First-principles data

r2SCAN run on cubic VC (remark: doubtful) finished: formation energy per atom = -0.6 eV/atom [experimental value: formation enthalpy = -100.83 kJ/mol, or -0.52254 eV/atom (298 K)]
SG4 run on ordered InSe0.5S0.5 (space group #129), 4 + 4 superlattice finished: formation energy per atom = -0.4 eV/atom
SevenNet-l3i5 (machine-learned potential) run on Co2Al2Ga (space group #164) finished: volume = 14 A^3/atom
r2SCAN run on Rh2Ag (space group #164) finished: density of electronic states g(E) within roughly 0.4 eV on either side of the Fermi level = 1.217 states/eV per atom, Hill-averaged shear modulus G_H = 82.00 GPa, E_Hill = 215.8 GPa, C11 = 365.0 GPa, C12 = 138.6 GPa, C13 = 113.0 GPa
PBEsol+U run on delafossite CuGaO2 finished: electron effective mass m* = 0.37 m0
OFR2 run on Cr3Si-type Nb3Al finished: volume = 17 A^3/atom
SevenNet-l3i5 (machine-learned potential) run on Hf3Zr3Pt4Ni2 (space group Pm), 1 + 1 superlattice finished: volume = 18 A^3/atom
HSE06 run on MoO3 (space group #173) finished: formation energy per atom = -1.8 eV/atom [experimental value: MoO3 (orthorhombic MoO3 type, Pnma): formation enthalpy = -180.3 kcal/mol (298 K)]
optB88-vdW run on In8TeSeS2 (space group Pmm2), 1 + 1 superlattice (remark: doubtful) finished: density of electronic states g(E) within roughly 0.4 eV on either side of the Fermi level = 0.280 states/eV per atom
HSE06 run on Sc2Ag2Cu2InGa (space group #115), 1 + 1 superlattice finished: Debye temperature from elastic constants = 278.4 K
PBEsol run on Co2InS2 (space group #139) finished: mass per unit volume = 5.982 g/cm3, average distance from each atom to its closest neighbor = 2.382 Å, unit-cell edge length a = 3.626 Å, average distance from Co to its 4 nearest neighbors = 2.176 Å
HSE03 run on VPt2Ga (space group #194) finished: density of electronic states g(E) within roughly 0.4 eV on either side of the Fermi level = 0.473 states/eV per atom, spin polarization around the Fermi energy = 9.79 %, largest atomic spin magnetic moment = 1.904 μ_B
PET-OMat-S (machine-learned potential) run on SrCaMgH6 (space group #156), 1 + 1 superlattice finished: formation energy per atom = -0.4 eV/atom
r2SCAN run on LaYOs4 (space group #216), 1 + 1 superlattice finished: density of electronic states g(E) within roughly 0.4 eV on either side of the Fermi level = 1.052 states/eV per atom, highest Gamma-point phonon wavenumber of the calculated cell = 194.5 cm-1
HSE12 run on Po2Bi2S, sheet, two layers, parallel, Po over Bi finished: conduction band minimum below the vacuum level = 4.3 eV
MACE-MPA-0 (machine-learned potential) run on Y10BC (space group #10), 1 + 1 superlattice finished: bulk modulus B_0 = 45 GPa
PET-OMat-S (machine-learned potential) run on HfTiCo2Pd2In2 (space group #129), 2 + 2 superlattice finished: formation energy per atom = -0.4 eV/atom
SCAN run on CuPtCo2O4 (space group #13), 2 + 2 superlattice finished: density of electronic states g(E) within roughly 0.4 eV on either side of the Fermi level = 0.227 states/eV per atom
PET-OMAD-S (machine-learned potential) run on Ta6GaPt (space group Pm-3) finished: formation energy per atom = -0.3 eV/atom
r2SCAN run on Co4Mn2GaSi (space group #123), 1 + 1 superlattice (remark: doubtful: it includes the strain energy of another functional's geometry) finished: formation energy per atom = -0.4 eV/atom
r2SCAN run on RbScSeS (space group #6), 3 + 3 superlattice (remark: doubtful) finished: hole effective mass m_h* harmonically averaged over directions = 0.586 m0
r2SCAN run on AgAuIn2 (space group Pmc21), 1 + 1 superlattice finished: volume = 21 A^3/atom
Stillinger-Weber (force field) run on ordered Cd0.5Hg0.5Se (space group #115), 3 + 3 superlattice finished: Hill-averaged shear modulus G_H = 24.44 GPa, E_Hill = 63.48 GPa, polycrystalline Poisson's ratio ν (Hill average) = 0.299, speed of sound (longitudinal, polycrystalline) = 3.487 km/s, transverse elastic wave velocity in the polycrystal = 1.868 km/s, Debye temperature from elastic constants = 204.8 K
HSE06 run on Ta4MoWFe2 (space group P4/mmm), 1 + 1 superlattice finished: calculated energy gap = 0.0 eV
PET-OMAD-S (machine-learned potential) run on BiInAsP (space group P3m1), 3 + 3 superlattice finished: volume = 23 A^3/atom
r2SCAN run on BaPdRuGe2 (space group #119) finished: density of electronic states g(E) within roughly 0.4 eV on either side of the Fermi level = 0.336 states/eV per atom
PET-OMat-S (machine-learned potential) run on InTe (space group #194) finished: volume = 32 A^3/atom [experimental value: InTe (Fm-3m): volume = 29.22 Å³/atom (diffraction)]
SG4 run on KAlSb (space group #12) (remark: doubtful: it includes the strain energy of another functional's geometry) finished: formation energy per atom = -0.2 eV/atom
MACE-MPA-0 (machine-learned potential) run on Ru2Ge (space group #62) finished: volume = 14 A^3/atom
HISS run on Ta3Ti3WIr5 (space group #35), 1 + 1 superlattice finished: density of electronic states g(E) within roughly 0.4 eV on either side of the Fermi level = 0.334 states/eV per atom
optPBE-vdW run on MnFeCo2Si2 (space group #26), 1 + 1 superlattice finished: density of electronic states g(E) within roughly 0.4 eV on either side of the Fermi level = 0.818 states/eV per atom, spin polarization around the Fermi energy = -23.51 %, largest atomic spin magnetic moment = 2.659 μ_B
HSE06 run on ordered Ta0.5Nb0.5N (space group #51), 3 + 3 superlattice finished: density of electronic states g(E) within roughly 0.4 eV on either side of the Fermi level = 0.134 states/eV per atom